DFT results

PBEsol ΔSCF, scaled to measurement run on Ca2(PF6)2ClF [#2] finished: energy of Ce³⁺'s lowest 4f-5d absorption = 4.35 eV, energy of Ce³⁺'s 5d-4f emission = 4.16 eV
DFT (PBE) run on SrLu4Rh5 (0 0 1) surface [#123], alternative termination finished: surface energy = 1.2 J/m²